Simulation summary

Crystal & Space group & Case & lab value & Method & Volume [Å³/atom] \\
\hline
La6MoO12 & R-3 & - & - & r²SCAN & 16.0 \\
Cs5HF4 & C2/m & - & - & r²SCAN-L & 27.6 \\
YLuO3 & Pnma & +4.5% biaxial strain in the (001) plane & - & r²SCAN & 14.2 \\
Ti4LiAg & P4/mmm & - & - & AM05 & 17.4 \\
AlSb & F-43m & - & volume = 28.86 Å³/atom (diffraction) & PET-MAD-S 1.6 (machine-learned potential) & 29.6 \\
Nb4Pd & Fmmm & - & - & PBEsol & 16.8 \\
CdY2ScC & P4/mmm & - & - & PET-MAD-S 1.6 (machine-learned potential) & 21.9 \\
ordered Sc0.5Al0.5N & C2/m & uniaxial strain ∥ [100]: +2% & - & TM & 10.1 \\